DFT results

| compound | space group | system | method | result | measured |
|---|---|---|---|---|---|
| In2NAs | P3m1 | (11-20) surface, 5.8 Å film | DFT (PBEsol) | surface energy 0.5 J/m² | - |
| lithium tetrathiophosphate(100) slab | #121 | 8.3 Å film | PW91 | electron affinity χ 3.7 eV | - |
| BiSb₃Se₃Te₃ | #8 | neutral missing Sb atom (v_Sb) (site 1 of 3), 30-atom cell, from the pure elements | PBE+D3(BJ) | formation energy E_f 1.8 eV | - |
| La₃YZr₄O₁₄ | #166 | - | SevenNet-0+D3(BJ) (machine-learned potential) | volume per atom 14 Å³/atom | - |
| GeSi₂N₄(010) slab | #11 | 5.9 Å film | SevenNet-0 (machine-learned potential) | surface energy 2.3 J/m² | - |
| Ga₂BP₃ | #6 | - | PW91 | mh* (harmonic average over directions) 0.239 m_e | - |
| tolbachite (copper dichloride) | #12 | 2D sheet, 2 layers | DFT-LDA | maximum local spin moment 0.372 μ_B | - |
| GeSiO₄ | #5 | - | HSE03 | calculated Eg 5.7 eV | - |
| B2 AlPd | - | - | DFT (PBEsol) | DOS near EF (about ±0.4 eV) 0.309 states/eV per atom | - |
| AlGa₃H₁₂ | #166 | - | r2SCAN meta-GGA | mixing energy relative to AlH₃ and GaH₃ in the Fd-3m structure 9.234 meV atom⁻¹ | - |
| ZrTiSi₂ | #31 | - | r2SCAN meta-GGA | E_form -0.9 eV/atom | - |
| Bi₄Te₂Se(11-20) slab | #166 | 6.6 Å film | DFT (PBEsol) | surface energy 0.5 J/m² | - |
| monoclinic hafnium(IV) oxide(001) slab | #14 | 13.2 Å film | HSE06@PBE | calculated Eg 5.6 eV | bulk HfO2 (monoclinic, P21/c): band gap = 5.8 eV |
| SrZn₂Sb₂(11-20) slab | #164 | 4.5 Å film | DFT (PBEsol) | mean nearest-neighbour (NN) spacing 2.756 Å; slab thickness d between the centres of the outermost atoms 2.715 Å; min. internuclear distance 2.628 Å | - |
| 2H-SiC | P63mc | (10-10) surface, 13.4 Å film, hydrogen-capped | r2SCAN meta-GGA | electron affinity χ 2.1 eV | - |
| Pb2Ge2S3Te3 | Cm | - | DFT-LDA | volume per atom 25 Å³/atom | - |
| cubic Laves phase HfV₂ | - | Y atom occupying a Hf lattice site (Y_Hf), 1 in 8 | DFT (PBE) | DOS near EF (about ±0.4 eV) 1.705 states/eV per atom | - |
| cadmium(II) telluride | - | (110) thin film, about 12 Å thick, with S for the outermost Te | DFT (PBE) | electron affinity χ 4.6 eV | - |
| M'-YTaO4 | P2/c | (010) surface, 11.1 Å film | PET-MAD-S 1.6 (machine-learned potential) | surface energy 0.9 J/m² | - |
| TaWMoP₃ | #38 | neutral missing P atom (v_P) (next to 2 Mo and 4 Ta), 30-atom cell, from the pure elements | PET-OMat-S (machine-learned potential) | formation energy E_f 3.5 eV | - |
| LuThAl₆ | #187 | neutral B interstitial (Bᵢ), 24-atom cell, from the pure elements | PET-OMat-S (machine-learned potential) | formation energy E_f 1.0 eV | - |
| NbMoCo₆ | #187 | Au atom occupying a Co lattice site (Au_Co) (site 2 of 2), 1 in 18 | r2SCAN meta-GGA | length of lattice vector a 5.124 Å; unit-cell edge length c 4.187 Å; average distance from the dopant site to its 12 nearest neighbors 2.625 Å | - |
| BaSn₃ | #194 | - | DFT (PBEsol) | volume per atom 30 Å³/atom | volume = 30.93 Å³/atom (120 K, diffraction) |
| Zn₃STe₂ | #119 | - | SevenNet-l3i5 (machine-learned potential) | frequency of the lowest Γ-point optical mode (negative values denote imaginary frequencies) 50.89 1/cm | - |